Crystal	Symmetry	Case	Functional	Remark	Result	measured
PbSnSTe	R3m, no. 160	+2.4% biaxial strain in the (0001) plane, other dimensions held	PBEsol	-	strain-induced change in total energy 10.98 meV per atom; average in-plane stress (σ_xx + σ_yy)/2 (tensile > 0) 2.505 GPa	-
ordered In₀.₅Al₀.₅P₀.₅As₀.₅	Pmm2, no. 25	-2% uniaxial strain along [100]	MS2	-	hole eff. mass (directional harmonic avg.) 0.232 m₀	-
bismuth orthoniobate	Cmmm, no. 65	-	WC	-	calculated direct gap E_g,dir 1.387 eV	BiNbO4 (P-1): band gap = 3.36 eV (powder, diffuse reflectance)
MnFe₂PtNi₈	Pmm2, no. 25	-	LDA	-	density of states N(E) averaged over approximately E_F ± 0.4 eV 1.009 states/eV per atom; spin polarisation in the vicinity of the Fermi level -28.45 %; highest spin moment of any atom 3.131 Bohr magnetons	-
HgBe₃S₂Se₂	Pmm2, no. 25	+2% biaxial strain in the (010) plane	LDA	-	cell volume per atom 17.9 Å^3/atom	-
CsPbBrCl₂ perovskite	P4/mmm, no. 123	+0.75% uniaxial strain along [001]	PBEsol	-	electron effective mass m* 0.20 m₀	-
indium(II) sulfide	-	freestanding sheet	PBE	without LO-TO splitting	top zone-centre optical mode 279 cm⁻¹	-
CoAuSn8	C222	-	PBEsol	without LO-TO splitting	top zone-centre optical mode 197 cm⁻¹	-
ordered HgS₀.₅Se₀.₅	R-3m, no. 166	-	PBEsol	-	density of states N(E) averaged over approximately E_F ± 0.2 eV 0.523 states/eV per atom; average Fermi velocity 5.201 10⁵ m/s	-
orthorhombic ruthenium ditelluride	-	+3.6% uniaxial strain along [100], other dimensions held	PBE	-	mean nearest-neighbour distance 2.685 Å; shortest Te–neighbor distance in the first coordination shell 2.685 Å; distance from Te to its farthest first-shell neighbor 3.001 Å	-
zircon-type bismuth vanadium tetraoxide	-	+1.2% biaxial strain in the (001) plane	PBE	-	calculated direct gap E_g,dir 2.678 eV	-
Sn₂P	I4₁/amd, no. 141	+1.5% biaxial strain in the (001) plane	PET-MAD-S 1.6 (machine-learned potential)	-	cell volume per atom 23.9 Å^3/atom	-
LiBiVO₄	Imma, no. 74	-	PBE+U	-	lattice parameter a 6.141 Å; unit cell dimension b 7.075 Å; lattice constant c 9.099 Å	-
ordered AgTa₀.₅Nb₀.₅O₃	R3, no. 146	+4.5% biaxial strain in the (0001) plane	PBEsol	-	calculated band gap 1.78 eV	-
ordered V₃Sn₀.₅Ge₀.₅	Pm-3, no. 200	+1.5% biaxial strain in the (001) plane	PBE	-	volumetric mass density 7.047 g/cc; mean nearest-neighbour distance 2.422 Å; shortest V–neighbor distance in the first coordination shell 2.289 Å; distance from V to its farthest first-shell neighbor 3.027 Å; out-of-plane strain ε_⊥ for the (001) orientation -1.402 %	-
ordered Hg₀.₅Zn₀.₅Se₀.₅Te₀.₅	Amm2, no. 38	-	PET-OMat-S (machine-learned potential)	-	formation energy from the elements -0.15 eV atom⁻¹	-
Fe₃Co	Cmmm, no. 65	+3% uniaxial strain along [010]	PBE	-	net magnetization 2.33 μ_B/atom	unstrained Fe0.75Co0.25 (alloy, Im-3m): saturation moment per atom = 2.45 μB (magnetization)
InCuO	Cmme, no. 67	at 3 GPa	PBEsol	-	cell volume per atom 15.3 Å^3/atom	-
lithium tellurite	Cc, no. 9	+0.5% biaxial strain in the (100) plane	PET-OMat-S (machine-learned potential)	-	cell volume per atom 13.0 Å^3/atom	unstrained Li2TeO3 (C2/m): volume = 27.53 Å³/atom (diffraction)
hexagonal La2O3	P-3m1	-2.4% biaxial strain in the (0001) plane	PBEsol	-	strain-induced change in total energy 14.71 meV per atom; average in-plane stress (σ_xx + σ_yy)/2 (tensile > 0) -6.188 GPa	-
TiPt₃Si₄	Pm, no. 6	-0.75% biaxial strain in the (001) plane	r2SCAN	-	strain-induced change in total energy 1.387 meV per atom; average in-plane stress (σ_xx + σ_yy)/2 (tensile > 0) -1.924 GPa	-
rutile SnO2	P42/mnm	+2% biaxial strain in the (001) plane, other dimensions held	PBEsol	doubtful: the gap is so narrow that the bands may be crossed or inverted	calculated band gap 0.11 eV	unstrained SnO2 (rutile, P42/mnm): band gap = 3.5 eV
NbCrN2	P3m1	-	LDA	-	density of states N(E) averaged over approximately E_F ± 0.2 eV 0.609 states/eV per atom; average Fermi velocity 2.971 10⁵ m/s; spin polarisation in the vicinity of the Fermi level -12.31 %; highest spin moment of any atom 1.365 Bohr magnetons	-
cubic barium metatitanate	-	-1.5% biaxial strain in the (001) plane	PET-MAD-S 1.6 (machine-learned potential)	-	cell volume per atom 12.5 Å^3/atom	unstrained BaTiO3 (Pm-3m): volume = 13.61 Å³/atom (diffraction)
trisodium trithioarsenite	R3c, no. 161	-	SevenNet-0 (machine-learned potential)	-	second-order elastic constant C44 10.23 GPa; Poisson's ratio from the Hill-averaged bulk and shear moduli 0.302; longitudinal sound velocity v_l (polycrystalline) 3.608 km s⁻¹; transverse sound velocity v_t of the polycrystalline aggregate 1.922 km s⁻¹; Debye characteristic temperature from elastic data 223.9 K	-
rutile (titanium(IV) oxide)	-	+1.5% biaxial strain in the (110) plane	GW (G₀W₀@PBE)	-	calculated band gap 3.14 eV	unstrained TiO2 (rutile, P42/mnm): band gap = 3.0 eV
rock-salt HfC	Fm-3m	-	r2SCAN	-	Poisson's ratio from the Hill-averaged bulk and shear moduli 0.189; longitudinal sound velocity v_l (polycrystalline) 6.385 km s⁻¹; transverse sound velocity v_t of the polycrystalline aggregate 3.953 km s⁻¹; Debye characteristic temperature from elastic data 560.1 K	Poisson's ratio = 0.17 (298 K), Debye temperature = 553 K (from elastic constants, per gram-atom of alloy)
TiNiAl₂	Pmn2₁, no. 31	-	PET-OMat-S (machine-learned potential)	without LO-TO splitting	top zone-centre optical mode 400 cm⁻¹	-
InAlN2	P3m1	+2% biaxial strain in the (11-20) plane	PBE	-	cell volume per atom 13.7 Å^3/atom	-
AsSbSTe₂	-	freestanding sheet	PBE	without LO-TO splitting	top zone-centre optical mode 241 cm⁻¹	-
IrHf2NbO8	Cmm2	-	LDA	doubtful	electron effective mass m* 0.62 m₀	-
RbYAg₈	C2/m, no. 12	-	PBE	-	formation energy from the elements 0.02 eV atom⁻¹	-